Computed values

TaMoCo4 [F-43m]
functional: MACE-MPA-0 (machine-learned potential)
compression modulus: 218 GPa

WRh [P-6m2]
functional: SevenNet-0 (machine-learned potential)
compression modulus: 301 GPa

orthorhombic CSiO4 [C222_1]
functional: r2SCAN meta-GGA
compression modulus: 62 GPa

cubic scandium(III) nitride [Fm-3m]
functional: DFT-LDA
compression modulus: 229 GPa
experiment: bulk modulus = 221 GPa (powder, synchrotron XRD in a diamond anvil cell to 53.9 GPa)

trigonal Cd6S3Se2Te [P3m1]
functional: MACE-MPA-0 (machine-learned potential)
compression modulus: 43 GPa

hexagonal chromium diboride [P6_3/mmc], lattice parameters set to WB2 values
functional: DFT (PBEsol)
compression modulus: 138 GPa
experiment: unstrained CrB2 (P6/mmm): bulk modulus = 228 GPa

Ga2AsCl [Pmn21]
functional: DFT (PBEsol)
compression modulus: 27 GPa

orthorhombic NbTi3O8 [Immm]
functional: PET-OMat-S (machine-learned potential)
compression modulus: 208 GPa

monoclinic Sc5InN6 [C2/m]
functional: SevenNet-l3i5 (machine-learned potential)
compression modulus: 190 GPa

trigonal Mg2Cd4S3Te3 [P3m1]
functional: PET-OMat-S (machine-learned potential)
compression modulus: 42 GPa

tetragonal BaCu2S2
functional: AM05
compression modulus: 75 GPa

rhombohedral CsPt2S3 [R-3m]
functional: MACE-MPA-0 (machine-learned potential)
compression modulus: 34 GPa

cubic germanium(II) selenide
functional: DFT (PBE)
compression modulus: 58 GPa
experiment: GeSe (Pnma): bulk modulus = 37.9 GPa

orthorhombic ordered InP0.4As0.6 [Imm2]
functional: PET-MAD-S 1.6 (machine-learned potential)
compression modulus: 59 GPa

orthorhombic Mg3SSeTe [Imm2]
functional: MACE-MPA-0 (machine-learned potential)
compression modulus: 47 GPa

rhombohedral ordered In0.25Ga0.25Al0.5Sb [R3m]
functional: DFT (PBEsol)
compression modulus: 50 GPa

rhombohedral Ba2Zr2Ti3O12 [R-3]
functional: rigid-ion Morse (force field)
compression modulus: 138 GPa

cubic zirconium(IV) carbide [Fm-3m], lattice parameters set to TaC values
functional: DFT (PBE)
compression modulus: 386 GPa
experiment: unstrained ZrC (NaCl type (B1), Fm-3m): bulk modulus = 214.2 GPa (298 K, sample density 6.118 g/cm3)

rhombohedral Bi2RuFeO6 [R3]
functional: MACE-MPA-0 (machine-learned potential)
remark: not the ground state
compression modulus: 103 GPa

CdZnTe2 [P3m1]
functional: DFT (PBEsol)
compression modulus: 45 GPa

orthorhombic Li2VSe2 [Fmm2]
functional: PET-OMat-S (machine-learned potential)
compression modulus: 31 GPa

L12 Pt3Ga
functional: SevenNet-l3i5 (machine-learned potential)
compression modulus: 217 GPa

hexagonal barium monoselenide [P6_3/mmc], optimized at 0.5 GPa from an initial P63/mmc cell
functional: PET-OMat-S (machine-learned potential)
compression modulus: 35 GPa
experiment: BaSe (Fm-3m) at ambient pressure: bulk modulus = 43.4 GPa

monoclinic Sr2CP2Cl2 [C2/m]
functional: DFT (PBE)
compression modulus: 31 GPa

trigonal Ni4AlAs3 [P-3m1], ordering with P-3m1 symmetry, 25% of pairs unlike
functional: SevenNet-0 (machine-learned potential)
compression modulus: 133 GPa

rhombohedral AlMoN2 [R-3m]
functional: PET-OMAD-S (machine-learned potential)
compression modulus: 310 GPa

rhombohedral ordered AlP0.25As0.75 [R3m]
functional: DFT-LDA
compression modulus: 78 GPa

rock-salt SrTe [Fm-3m]
functional: r2SCAN meta-GGA
compression modulus: 35 GPa
experiment: bulk modulus = 40 GPa

triclinic H12CuSiN2O6 [P-1]
functional: SevenNet-0+D3(BJ) (machine-learned potential)
compression modulus: 48 GPa

orthorhombic Ti2VCN2 [Imm2]
functional: PET-MAD-S 1.6 (machine-learned potential)
compression modulus: 266 GPa

tetragonal ScNbSn4 [I422]
functional: MACE-MPA-0 (machine-learned potential)
compression modulus: 61 GPa

cubic palladium ditelluride [Pa-3]
functional: PET-OMat-S (machine-learned potential)
compression modulus: 65 GPa
experiment: PdTe2 (trigonal CdI2 type, P-3m1): bulk modulus = 102 GPa (high-pressure X-ray diffraction)